formula & space group & case & functional & remark & theoretical band gap [eV] & lab value \\
\hline
BaS & P63/mmc & +0.8% uniaxial strain along [1-100] & GW (G0W0 from PBEsol) & - & 3.67 & unstrained BaS (rock salt, Fm-3m): band gap 3.8 eV \\
Bi4Co6Li & #187 & - & WC & - & 0.00 & - \\
thenardite-type Ag2SO4 & - & - & GGA-PBEsol & - & 1.07 & optical gap 3.86 eV (at room temperature, by diffuse reflectance, on a polycrystalline sample) \\
Al2Ta7TiC6 & #156 & - & r2SCAN+rVV10 & - & 0.00 & - \\
orthorhombic perovskite TiBaO3 & - & - & HSE & - & 3.51 & TiBaO3 (tetragonal perovskite): band gap 3.2 eV (approximate value) \\
Se & #152 & - & r2SCAN+D4 & doubtful: it relaxed to a cell whose proportions differ from the given one's by over 8% & 1.17 & band gap 1.84 eV (gray, helical chains) \\
alpha-CsCl & #221 & - & HSE06@PBE & - & 6.65 & band gap 8.3 eV (CsCl type, mostly low-temperature values) \\
Fe2CoPdNi4 & C2/m & -1.5% uniaxial strain along [010] & GGA-PBE & - & 0.00 & - \\
AlGaB2N4 & #8 & - & PBE0@PBE & - & 6.09 & - \\
ordered ZnSe0.5Te0.5 & #160 & uniaxial [0001] strain of +2%, laterally clamped & PBE0@PBE & - & 2.00 & unstrained ZnSe0.5Te0.5 (alloy, F-43m): band gap 2.3 eV \\
AlMg3 & #221 & - & PW91 & - & 0.00 & - \\
ordered Si0.5Sn0.5 & #8 & - & HSE & - & 0.49 & - \\
NaIF2 & #166 & - & GW (G0W0 from PBE) & - & 5.59 & - \\
AlBe & #187 & pressurized to 8 GPa & LDA & - & 0.00 & - \\
gamma-Ni & - & spin-paired calculation & PW91 & - & 0.00 & Ni (Fm-3m): band gap 0 eV (a metal, no gap) \\
Ti2PbSrO6 & #25 & - & GW (G0W0 from PBE) & - & 3.59 & Pb0.5Sr0.5TiO3 (alloy): optical gap 3.55 eV (film) \\
NbW7 & #115 & +0.8% uniaxial strain parallel to [100] & GGA-PBEsol & - & 0.00 & - \\
Al2InYN4 & #10 & - & HSE03 & - & 2.40 & - \\
ordered In0.5Ga0.5O & #65 & - & vdW-DF-cx & - & 0.00 & - \\
GeSe & - & sheet, +2.4% uniaxial strain along a shortest lattice vector & LDA & doubtful: the k-points may have missed a band edge, or a crossing of bands & 0.98 & - \\
AgKO & #139 & - & GLLB-SC & - & 3.74 & - \\
perovskite-type NbRbO3 & #38 & - & GW (G0W0 from PBE) & - & 3.51 & - \\
YAlO3 & R-3c & - & SCAN & - & 5.73 & - \\
ordered W0.75Mo0.25O3 & #75 & under biaxial strain of +0.75% in the (001) plane & HSE06@PBE & - & 1.82 & - \\
Mo3VN4 & #164 & - & r²SCAN & - & 0.00 & - \\
K2BaS2 & #164 & constrained to the BaAg2S2 lattice & LDA & - & 2.27 & - \\
Ga2HgS4 & #40 & under biaxial strain of +2.4% in the (001) plane & PBE+D4 & - & 0.69 & unstrained Ga2HgS4 (defect chalcopyrite, I-4): band gap 2.84 eV (298 K) \\
ordered Mg0.5Cd0.5Te & #160 & - & HSE & - & 1.96 & - \\
ZrO2 & P42/nmc & - & GW (G0W0 from PBE) & - & 5.49 & band gap 5.8 eV (tetragonal) \\
Cs2PbSnI6 & P4/mmm & - & HSE06@PBE & - & 1.33 & Cs2PbSnI6 (alloy, Pnma): band gap 1.35 eV (film, optical absorption onset) \\
4H-SiC & - & initial space group P63mc & PW91 & - & 2.24 & band gap 3.2 eV (4H, 300 K) \\
GaCu2BS4 & #82 & constrained to the Cu2GaBSe4 lattice & vdW-DF-cx & - & 0.83 & - \\